- LaScO3 (I4/mcm): PBE wavenumber of the lowest-lying optical phonon at the Brillouin zone centre (negative if imaginary) -164.6 cm-1
- InGa3As3Bi (Amm2), at 3 GPa: PBEsol unit-cell parameter a 4.120 Å, unit-cell parameter b 8.275 Å, unit cell dimension c 11.71 Å, mass per unit volume 6.305 g/cm³, average nearest-neighbor distance 2.467 Å, shortest center-to-vertex distance in the Ga coordination polyhedron 2.417 Å
- Cu2TiO4 (Fd-3m), at 10 GPa: r²SCAN volume 10.0 Å³/atom
- yttrium monoaluminate (Imma): SevenNet-0 (machine-learned potential) (remark: without LO-TO splitting) highest phonon wavenumber at q = 0 (without LO–TO splitting) 735 cm-1
- CaAgCoAs2 (I-4m2), -1% biaxial strain in the (001) plane: optB88-vdW magnetization M 0.00 Bohr magnetons per atom
- CoNi3Si8 (Imma): GFN1-xTB (tight binding) relative energy E_rel (reference: P4/mmm ordering) -9.546 meV/atom
- KScTi2O6 (Pmm2): PBE (remark: doubtful: it includes the strain energy of another functional's geometry) formation energy per atom -2.96 eV/atom
- KPdS6I (P312): MACE-MPA-0 (machine-learned potential) wavenumber of the lowest-lying optical phonon at the Brillouin zone centre (negative if imaginary) 27.20 cm-1
- vacancy-ordered double perovskite cesium chlorostannate (Fm-3m): GLLB-SC computed lowest direct bandgap 5.073 eV; vs measured: optical gap = 4.89 eV (powder, diffuse reflectance)
- Nb2AlC MAX phase (P6_3/mmc), +1.5% biaxial strain in the (0001) plane: PBE density of states within about 0.2 eV of the Fermi energy 0.419 states/eV per atom, total energy per atom referenced to zero strain 6.211 meV/atom, average in-plane stress (σxx + σyy)/2 (tensile > 0) 4.370 GPa
- Fe14CoNi (Cmmm): PBE volume 11.5 Å³/atom
- Al3NP2 (P3m1): PET-MAD-S 1.6 (machine-learned potential) elastic stiffness c44 52.45 GPa, ν (Hill average) 0.263, calculated Vickers hardness (empirical relation) 8.239 GPa, longitudinal sound speed in the polycrystalline material 8.125 km s⁻¹, isotropic aggregate VS 4.606 km s⁻¹, elastic Debye temperature θD 594.4 K
- SiZrO4 (I-4m2): GW (G0W0 from PBE) computed bandgap energy 5.28 eV; vs measured: SiZrO4 (I41/amd): band gap = 7.1 eV (estimate from synchrotron-excited luminescence spectra)
- BaMnPbAs (Imm2): r²SCAN magnetization M 0.00 Bohr magnetons per atom
- Cu3PBi (Pmm2): PBEsol volume 17.5 Å³/atom
- ZnGeN2 (P-6m2): MACE-MPA-0 (machine-learned potential) (remark: doubtful: it includes the strain energy of another functional's geometry) formation energy per atom 0.67 eV/atom
- Hf2ZrTiS8 (P-42m), at 5 GPa: PBE (remark: doubtful) directionally averaged hole effective mass (harmonic mean) 0.827 m0
- double perovskite Ba2NiMoO6: PBE (remark: not the ground state) maximum spin magnetic moment on a single atom 1.581 μ_B; vs measured: ordered moment = 2.04 μB (for Ni, neutron powder diffraction)
- HfWS2Se2 (P3m1): PBE+D3(BJ) mass per unit volume 7.888 g/cm³, average nearest-neighbor distance 2.519 Å, unit-cell parameter a 3.385 Å, unit cell dimension c 12.40 Å, ⟨d⟩ from the Hf site to its 6 NNs 2.573 Å
- PbHgBr4, 2D form: rSCAN E_vac − E_VBM 7.06 eV
- CdSn2Te3 (P-3m1): SevenNet-l3i5 (machine-learned potential) formation energy per atom -0.29 eV/atom
- Pb2ZnSe3 (P3m1): WC directionally averaged hole effective mass (harmonic mean) 0.528 m0
- ordered Si0.5Ge0.5 (Cm), -3% uniaxial strain along [100]: HSE06@PBE computed bandgap energy 0.57 eV; vs measured: Si0.5Ge0.5 (alloy, amorphous): optical gap = 1.43 eV (film, hydrogenated a-Si,Ge:H, about 50 at.% Ge, magnetron sputtered, Tauc plot)
- tin(II) oxide, 2D form, +1% biaxial strain in its plane: PBE EA 2.83 eV